Computed values

According to r2SCAN+rVV10, Ho$_{3}$As$_{2}$S in Immm has a volume of 22.6 Å3/atom.
At the r2SCAN+D4 level, TiTeSe in P3m1 shows a volume of 25.1 Å3/atom.
According to r2SCAN meta-GGA, Ga$_{12}$Mo in Im$\bar{3}$m has a volume of 17.7 Å3/atom.
At the r2SCAN meta-GGA level, ZnLa$_{4}$Te$_{3}$ in Cmmm shows a volume of 33.6 Å3/atom.
At the r2SCAN+rVV10 level, Bi$_{2}$GeO$_{5}$ in Pnma shows a volume of 13.9 Å3/atom. In experiments on it, the volume is 13.78 Å³/atom (diffraction).
At the r2SCAN+U level, Mn3V2O8 in Cmce shows a volume of 11.9 Å3/atom. Experimentally, Mn3V2O8 (Cmce) has a volume of 11.99 Å³/atom (diffraction).
According to r2SCAN meta-GGA, ZnPt$_{3}$B in R$\bar{3}$m has a volume of 14.2 Å3/atom.
According to r2SCAN meta-GGA, Mo$_{2}$ScO$_{6}$ in P2$_{1}$/c has a volume of 11.3 Å3/atom.
At the r2SCAN meta-GGA level, Cu$_{7}$Ni in R$\bar{3}$m shows a volume of 11.3 Å3/atom.
At the r2SCAN meta-GGA level, Nb$_{3}$HfC$_{4}$ in Cmmm shows a volume of 11.5 Å3/atom.
At the rev-vdW-DF2 level, K$_{2}$CaC$_{2}$O$_{6}$ in R$\bar{3}$m shows a volume of 13.7 Å3/atom. In the lab, it shows a volume of 13.80 Å³/atom (diffraction).
At the vdW-DF-cx level, Ta$_{3}$Si$_{2}$ in P4/mbm shows a volume of 15.5 Å3/atom.
At the r2SCAN meta-GGA level, Zn$_{2}$Pt$_{2}$Ba$_{3}$As$_{4}$ in P$\bar{3}$m1 shows a volume of 25.2 Å3/atom.
According to r2SCAN+U, Ti$_{2}$MnSr$_{3}$O$_{9}$ in P$\bar{3}$m1 has a volume of 11.6 Å3/atom.
According to r2SCAN+rVV10, Mg$_{3}$TeSe$_{2}$ in Cmc2$_{1}$ has a volume of 28.3 Å3/atom.
At the r2SCAN meta-GGA level, Mn$_{2}$LuO$_{5}$ in Pbam shows a volume of 10.6 Å3/atom. When it is measured, the volume is 10.65 Å³/atom (diffraction).
At the r2SCAN+rVV10 level, RhGeAs in P21/c shows a volume of 16.7 Å3/atom.
According to r2SCAN+U, BaCuVO3(PO4) in Pnma has a volume of 13.4 Å3/atom.
At the r2SCAN+rVV10 level, ZnKAs in P6$_{3}$/mmc shows a volume of 25.6 Å3/atom. As measured, it has a volume of 26.43 Å³/atom (diffraction).
According to r2SCANh, HgMgTe$_{2}$ in I$\bar{4}$2d has a volume of 34.5 Å3/atom.
At the HSEsol level, PbZrO4 in P2/c shows a volume of 12.7 Å3/atom.
According to r2SCANh, RbTbO2 in R-3m has a volume of 17.2 Å3/atom.
According to r2SCAN+rVV10, SnTlSe$_{3}$ in P$\bar{1}$ has a volume of 29.2 Å3/atom.
According to HSE06 hybrid DFT, Li$_{4}$NCl in R$\bar{3}$m has a volume of 12.4 Å3/atom.
At the r2SCAN+rVV10 level, BaSbF$_{5}$ in Pbcm shows a volume of 17.0 Å3/atom. Experimentally, it has a volume of 17.44 Å³/atom (diffraction).
According to HSE06+D3, YMoO3 in Pnma has a volume of 11.8 Å3/atom.
According to r2SCAN meta-GGA, Ba2ZnO3 in C2/c has a volume of 17.4 Å3/atom. When Ba2ZnO3 (C2/c) is measured, the volume is 17.36 Å³/atom (diffraction).
At the r2SCAN meta-GGA level, SnZnK$_{2}$Te$_{4}$ in I$\bar{4}$2m shows a volume of 33.8 Å3/atom.
At the r2SCAN+rVV10 level, Nb$_{5}$Li$_{2}$C$_{3}$ in R$\bar{3}$m shows a volume of 15.0 Å3/atom.
According to r2SCAN meta-GGA, Pd$_{2}$TlTe$_{3}$ in P$\bar{3}$m1 has a volume of 27.4 Å3/atom.
According to r2SCAN+rVV10, BiCa$_{2}$F in P2$_{1}$/c has a volume of 25.9 Å3/atom.
According to DFT (PBEsol), Sn$_{4}$Pt in Ccce has a volume of 23.5 Å3/atom. When it is measured, the volume is 23.39 Å³/atom (diffraction).